Computed values

- weberite-type TaY3O7 in #20: PBEsol lattice constant a 7.465 Å, lattice constant b 10.44 Å, lattice constant c 7.398 Å, density 6.448 g/cm³, mean distance to the nearest neighbour 2.088 Å, shortest distance from Ta to another atom 1.928 Å; vs measured: a = 7.424, b = 10.476, c = 7.452 Å (diffraction, on the paper's own axes)
- Nb2CN in #59: PBEsol volume 10.8 Å³ per atom
- TaLaO4 in #115: PBEsol volume 12.3 Å³ per atom; vs measured: TaLaO4 (Cmc21): volume 13.70 Å³/atom (diffraction)
- AgSb2Au in Cmmm: LDA formation energy 0.23 eV per atom
- Ir3Nb4P8 in #115: PBEsol (remark: doubtful: it includes the strain energy of another functional's geometry) formation energy -0.53 eV per atom
- Ta3NbV2N6 in P321, +1.6% biaxial strain in the (0001) plane: r²SCAN density of states within about 0.4 eV of the Fermi level 0.199 states/eV per atom
- ordered Mg0.5Zn0.5O in #164: PBEsol formation energy -2.10 eV per atom
- ZrHf2GeO8 in #8: PBE mean distance from the Ge site to its 8 nearest neighbours 2.282 Å
- NaLiSbNbS6 in R3: PBE calculated smallest direct gap 0.595 eV
- WTa2CN2 in #6: SCAN density of states within about 0.2 eV of the Fermi level 0.134 states/eV per atom
- AlFe2BiO6 in #146, +3.6% shear strain between [1-100] and [0001]: PBE largest spin moment on one atom 3.707 μB, energy relative to the unstrained cell 2.378 meV/atom, shear stress 1.861 GPa
- CuScTe2 in #156: PBE lattice constant a 4.235 Å, lattice constant c 6.793 Å, density 5.723 g/cm³, mean distance to the nearest neighbour 2.670 Å, shortest distance from Sc to its first shell of neighbours 2.913 Å, longest distance from Sc to its first shell of neighbours 3.021 Å
- ordered Sn0.625Ge0.375O in #8, at 1.5 GPa: rev-vdW-DF2 volume 16.0 Å³ per atom
- HfTiPtSe6 in P3m1, +4.5% biaxial strain in the (0001) plane: PBE+D3(BJ) strain normal to the (0001) plane -3.269 %
- ZrTaTi2Si4 in Fmmm: PBEsol density 6.508 g/cm³, mean distance to the nearest neighbour 2.632 Å
- V2CN in #166: r²SCAN calculated band gap 0.00 eV
- ordered In1.5Al1.5N2As in #156, -1.5% biaxial strain in the (0001) plane: MACE-MPA-0 (machine-learned potential) energy relative to the unstrained cell 4.004 meV/atom, mean in-plane stress, positive in tension -2.537 GPa
- rock-salt NaCl in #225: GW (G0W0@PBE) calculated smallest direct gap 8.038 eV; vs measured: band gap 9.0 eV (approximate, optical absorption)
- Ni9Fe2Mn in #123: revPBE density of states within about 0.4 eV of the Fermi level 0.788 states/eV per atom, spin polarisation near the Fermi level -35.87 %, largest spin moment on one atom 3.194 μB
- SnGe3O8 in C2/m, -0.5% biaxial strain in the (001) plane: r²SCAN calculated band gap 1.58 eV
- Ni2AsO5 in #141: PBE+U lattice constant a 5.569 Å, lattice constant c 12.26 Å
- Co in Fm-3m: PBEsol density 9.380 g/cm³, mean distance to the nearest neighbour 2.453 Å, lattice constant a 3.469 Å, mean distance from the Co site to its 12 nearest neighbours 2.453 Å; vs measured: density 8.7 g/cm³ (β, fcc (A1), 291 K), a = 3.544 Å (β, fcc, 298 K)
- Mn2BaAs2 in #139, +0.5% biaxial strain in the (001) plane: PBEsol strain normal to the (001) plane -0.477 %
- NbZr2AlO8 in #82, -1% uniaxial strain along [001]: PBEsol volume 10.5 Å³ per atom